DFT results

Hf substituting for Ta in TaVO5 in Pnma (1 in 4) was studied in DFT-PBEsol, where its theoretical largest eigenvalue gap in the neighborhood of the Fermi level equals 2.254 eV and its theoretical occupied-unoccupied gap equals 0.000 eV. N substituting for O (site 3 of 3) in Cs3ReO5 in Cmcm (1 in 20) was studied in hybrid DFT (HSE06), where its theoretical largest eigenvalue gap in the neighborhood of the Fermi level equals 3.400 eV, its theoretical occupied-unoccupied gap equals 3.400 eV, its net spin magnetisation per cell equals 1 μ_B and its highest spin magnetic moment among all atomic sites equals 0.693 μ_B. Within DD-r2SCANH, a sulfur substitutional on oxygen (S_O) (6-fold site) in Li3O4Sb in P2/c (12.5% S) is found to have a theoretical largest eigenvalue gap in the neighborhood of the Fermi level of 4.906 eV and a theoretical occupied-unoccupied gap of 4.906 eV. A neutral vacancy on the oxygen sublattice (V_O) (site 9 of 9) in La4O9Y2 in Cm (30-atom cell) was studied in DD-RSH-CAM, where its theoretical largest eigenvalue gap in the neighborhood of the Fermi level equals 3.853 eV and its theoretical occupied-unoccupied gap equals 2.231 eV. A fluorine substitutional on hydrogen (F_H) in a sheet of ClHLu (1 in 8) was studied in DFT-PBEsol, where its theoretical largest eigenvalue gap in the neighborhood of the Fermi level equals 2.463 eV and its theoretical occupied-unoccupied gap equals 0.000 eV. A nitrogen substitutional on oxygen (N_O) (next to 2 Te) in O4Rb2Te in I4/mmm (1 in 20) was studied in DFT-PBEsol, where its theoretical largest eigenvalue gap in the neighborhood of the Fermi level equals 0.608 eV and its theoretical occupied-unoccupied gap equals 0.608 eV. Within DD-RSH-CAM, vacancy-ordered double perovskite I6Rb2Te in P4/mnc is found to have a theoretical largest eigenvalue gap in the neighborhood of the Fermi level of 2.968 eV and a theoretical occupied-unoccupied gap of 2.968 eV. In the lab, it shows an optical gap of 1.43 eV (optical). Within optPBE-vdW, trirutile NiO6Ta2 is found to have a theoretical largest eigenvalue gap in the neighborhood of the Fermi level of 1.071 eV and a theoretical occupied-unoccupied gap of 1.071 eV. A neutral S vacancy (site 4 of 4) in HgZn3S4 in Pm (32-atom cell) was studied in hybrid DFT (HSE06), where its theoretical largest eigenvalue gap in the neighborhood of the Fermi level equals 2.837 eV and its theoretical occupied-unoccupied gap equals 2.837 eV. Within hybrid DFT (HSE06), a niobium substitutional on tantalum (Nb_Ta) in fergusonite GdO4Ta in C2/c (1 in 4) is found to have a theoretical largest eigenvalue gap in the neighborhood of the Fermi level of 5.401 eV, a theoretical occupied-unoccupied gap of 5.401 eV, a net spin magnetisation per cell of 28 μ_B and a highest spin magnetic moment among all atomic sites of 6.943 μ_B. ordered K1.5Na0.5AuBi in Pm was studied in hybrid DFT (HSE06), where its theoretical largest eigenvalue gap in the neighborhood of the Fermi level equals 1.036 eV and its theoretical occupied-unoccupied gap equals 1.036 eV. Within DFT (r2SCAN), Zn2SSe in P1 is found to have a theoretical largest eigenvalue gap in the neighborhood of the Fermi level of 2.042 eV and a theoretical occupied-unoccupied gap of 2.042 eV. Within hybrid DFT (HSE06), O8Se2SrU in P-1 is found to have a theoretical largest eigenvalue gap in the neighborhood of the Fermi level of 3.835 eV and a theoretical occupied-unoccupied gap of 3.835 eV. A neutral vacancy on the zinc sublattice (V_Zn) (site 3 of 7) in ordered Mg0.125Zn0.875O in Cm (32-atom cell) was studied in DFT (r2SCAN), where its theoretical largest eigenvalue gap in the neighborhood of the Fermi level equals 1.502 eV and its theoretical occupied-unoccupied gap equals 0.000 eV. Within r2SCAN+D3(BJ), a bismuth substitutional on titanium (Bi_Ti) in Mg2O4Ti in Pbam (1 in 4) (remark: doubtful) is found to have a theoretical largest eigenvalue gap in the neighborhood of the Fermi level of 1.386 eV. Within hybrid DFT (HSE06), GaInMgO4 in Imma is found to have a theoretical largest eigenvalue gap in the neighborhood of the Fermi level of 3.651 eV and a theoretical occupied-unoccupied gap of 3.651 eV.